Calculated properties

With PET-OMAD-S+D3(BJ) (machine-learned potential), we obtain for BInNP (space group P-6m2) (remark: doubtful: it relaxed to a cell whose proportions differ from the given one's by over 8%) a lowest optical phonon at the zone centre (negative if imaginary) of -191.8 cm⁻¹.
Calculations on GeO<sub>4</sub>Si (space group Cmmm) (+2.4% uniaxial strain along [001], other dimensions held) with HSE06@PBE yield a calculated smallest direct gap of 4.576 eV.
With LAK, we obtain for HfO<sub>7</sub>Sr<sub>3</sub>Ti (space group I4mm) (-1% biaxial strain in the (110) plane) a calculated band gap of 2.44 eV.
Calculations on B2 AuMg with LAK yield a density of states within about 0.2 eV of the Fermi level of 0.265 states/eV per atom and a mean Fermi velocity of 13.83 10⁵ m/s.
With PBE+D3(BJ), we obtain for ILuO (space group P4/nmm) (-2% biaxial strain in the (001) plane) a static dielectric constant of 12.6.
Calculations on O<sub>3</sub>SrZr (space group P4mm) with SevenNet-l3i5+D3(BJ) (machine-learned potential) yield a volume of 14.6 Å³ per atom. Measurements on O3SrZr (Pnma) find a volume of 13.79 Å³/atom (diffraction).
Calculations on tetragonal BaO2 (space group I4/mmm) with r2SCAN (remark: doubtful) yield a lattice constant c of 6.858 Å. Measurements on it find a = 3.816, c = 6.851 Å (C11, tetragonal).
With PBEsol, we obtain for Bi<sub>2</sub>ClO<sub>4</sub>Y (space group P4/mmm) (+2.25% biaxial strain in the (110) plane, other dimensions held) a lowest optical phonon at the zone centre (negative if imaginary) of 51.48 cm⁻¹, a mean electronic relative permittivity of 5.620 and a long-wavelength refractive index (mean over directions) of 2.371.
With PET-OMAD-S (machine-learned potential), we obtain for Au<sub>2</sub>Ca<sub>3</sub>Hg<sub>2</sub>Sr<sub>3</sub> (space group Amm2) (+1% biaxial strain in the (001) plane) a volume of 30.6 Å³ per atom.
With optB88-vdW, we obtain for K2HgBiF6 (space group Fm-3m) a density of states at the Fermi level of 0.327 states/eV per atom.
Calculations on a 2D sheet of Br<sub>2</sub>Cd with rSCAN yield a mean in-plane Young's modulus of the sheet of 26.56 N/m.
With SevenNet-0 (machine-learned potential), we obtain for CrO<sub>4</sub>Pb (space group Pnma) a volume of 16.2 Å³ per atom. Experiment gives it a volume of 14.40 Å³/atom (diffraction).
With PBEsol, we obtain for GeMgN<sub>2</sub> (space group P3m1) (-0.5% biaxial strain in the (0001) plane) (remark: without LO-TO splitting) a highest zone-center phonon frequency of 822 cm⁻¹.
Calculations on zinc-blende AlP (space group F-43m) with PBE yield a density of 2.305 g/cm³, a mean distance to the nearest neighbour of 2.385 Å, a lattice constant a of 5.507 Å and a mean distance from the Al site to its 4 nearest neighbours of 2.385 Å. Experimentally, it has a density of 2.4 g/cm³ (cubic, 300 K) and a = 5.451 Å (sphalerite, 298 K).
Calculations on O<sub>5</sub>PbTe<sub>2</sub> (space group P2<sub>1</sub>/c) with MACE-MPA-0 (machine-learned potential) yield a volume of 19.6 Å³ per atom.
Calculations on Ni6SbS2 (space group I4mm) with WC yield a density of states within about 0.2 eV of the Fermi level of 0.864 states/eV per atom.